DFT results

With PET-OMAD-S (machine-learned potential), we obtain for KLi3H8N4 (I-4) a volume of 10.4 Å³ per atom. Calculations on silicon(IV) oxide (I-4m2) ((100) biaxial strain, ε = +0.75%) with PBEsol yield a volume of 21.3 Å³ per atom. When unstrained SiO2 (P3121) is measured, the volume is 12.56 Å³/atom (diffraction). With SevenNet-l3i5 (machine-learned potential), we obtain for Pb5GeS4Se2 (C2/m) a volume of 26.9 Å³ per atom. Calculations on rhombohedral perovskite cesium trichlorogermanate ([1-100] axis strained uniaxially by +1.5%) with rSCAN yield a volume of 31.9 Å³ per atom. Calculations on Ta4CN3 (Pm-3m) with PBE yield a volume of 10.9 Å³ per atom. Calculations on wurtzite AlAs (P63mc) with RPBE yield a volume of 24.4 Å³ per atom. In the lab, AlAs (F-43m) shows a volume of 22.67 Å³/atom (diffraction). Calculations on TaRu2N3 (P-6m2) with LDA yield a volume of 10.0 Å³ per atom. With PBE, we obtain for CaCu2O2 (I41/amd) (-1% biaxial strain in the (001) plane) a volume of 13.4 Å³ per atom. Calculations on wurtzite aluminium nitride ((0001) biaxial strain, ε = -1.5%) with LDA yield a volume of 10.0 Å³ per atom. Experiment gives unstrained AlN (P63mc) a volume of 10.43 Å³/atom (diffraction). With PET-OMat-S (machine-learned potential), we obtain for ordered In0.75Ga0.25P (P-43m) ([110] axis strained uniaxially by -2.4%) a volume of 24.7 Å³ per atom. With GFN1-xTB (tight binding), we obtain for rock-salt TiN (Fm-3m) a volume of 9.2 Å³ per atom. In experiments on it, the volume is 9.49 Å³/atom (diffraction). With PET-OMat-S (machine-learned potential), we obtain for Mn3Rh3Sn2 (P4mm) a volume of 15.5 Å³ per atom.